DFT results

AM05 gives V4Fe5CoAl2 [I4/mmm] a D(E) averaged from about 0.4 eV below to about 0.4 eV above E_F of 0.919 states/eV per atom, a near-E_F spin polarization of 23.54 % and a maximum spin magnetic moment on a single atom of 1.257 μB.
GGA-PBEsol gives Sr2Ca2Ru4SiGe3 [I4mm] (+1.6% biaxial strain in the (001) plane) a D(E) averaged from about 0.4 eV below to about 0.4 eV above E_F of 0.422 states/eV per atom, an elastic strain energy of 5.586 meV/atom and a direction-averaged in-plane stress σ_ip (positive for tension) of 2.687 GPa.
r2SCAN+rVV10+SOC predicts that ZrCu₂Te₃ [#12] (pressurized to 6 GPa) has a D(E) averaged from about 0.4 eV below to about 0.4 eV above E_F of 0.128 states/eV per atom.
HSE gives Ir₇NiTa₄ [#12] a D(E) averaged from about 0.4 eV below to about 0.4 eV above E_F of 0.373 states/eV per atom.
r2SCAN+rVV10 predicts that Zn₄Au₄CdMgBa₂ [#12] (using the Ba₂MgInAu₄Zn₄ cell parameters) has a D(E) averaged from about 0.4 eV below to about 0.4 eV above E_F of 0.426 states/eV per atom.
EV93 predicts that theta-MnN [#139] (+3% axial strain along [110] at fixed cross-section) has a D(E) averaged from about 0.4 eV below to about 0.4 eV above E_F of 0.354 states/eV per atom and a maximum spin magnetic moment on a single atom of 3.443 μB. Experimentally, unstrained MnN (theta-MnN, tetragonally distorted NaCl type, I4/mmm) has an ordered moment of 3.3 μB (for Mn, 300 K, neutron powder diffraction).
DFT-LDA gives Bi₄AlIn₄Sb [#1] a D(E) averaged from about 0.4 eV below to about 0.4 eV above E_F of 0.091 states/eV per atom.
DFT-LDA gives Al₃Ti₆C₂N [#8] a D(E) averaged from about 0.4 eV below to about 0.4 eV above E_F of 0.465 states/eV per atom.
r2SCAN+SOC predicts that Sn₂Ca [#11] has a D(E) averaged from about 0.4 eV below to about 0.4 eV above E_F of 0.509 states/eV per atom.
rev-vdW-DF2 gives In₂TaF₈ [#12] a D(E) averaged from about 0.4 eV below to about 0.4 eV above E_F of 0.077 states/eV per atom.
rev-vdW-DF2 gives ordered Mg₀.₆Zn₀.₂Cd₀.₂ [#8] a D(E) averaged from about 0.4 eV below to about 0.4 eV above E_F of 0.330 states/eV per atom.
r²SCAN predicts that RhLaGe₃ [#42] has a D(E) averaged from about 0.4 eV below to about 0.4 eV above E_F of 0.308 states/eV per atom.
HSE gives Ru₄Sr₂Ge₂AsP [#38] a D(E) averaged from about 0.4 eV below to about 0.4 eV above E_F of 0.330 states/eV per atom, a G_H of 69.15 GPa, a VRH Young's modulus of 163.8 GPa, a highest Γ-point phonon frequency of the simulation cell of 394.1 cm⁻¹, a formation energy referenced to the I4mm phases of SrRu₂GeP and SrRu₂GeAs of -1.863 meV/atom and a VRH Poisson's ratio of 0.185.
BEEF-vdW gives BiSr₂H₂ [#139] a D(E) averaged from about 0.4 eV below to about 0.4 eV above E_F of 0.169 states/eV per atom.
DFT-LDA gives PtNbTa₃ [#8] a D(E) averaged from about 0.4 eV below to about 0.4 eV above E_F of 0.803 states/eV per atom.
GGA-PBEsol gives VSe₂ [#61] (using the HfSe₂ cell parameters) a D(E) averaged from about 0.4 eV below to about 0.4 eV above E_F of 0.643 states/eV per atom, a near-E_F spin polarization of 73.30 % and a maximum spin magnetic moment on a single atom of 1.224 μB.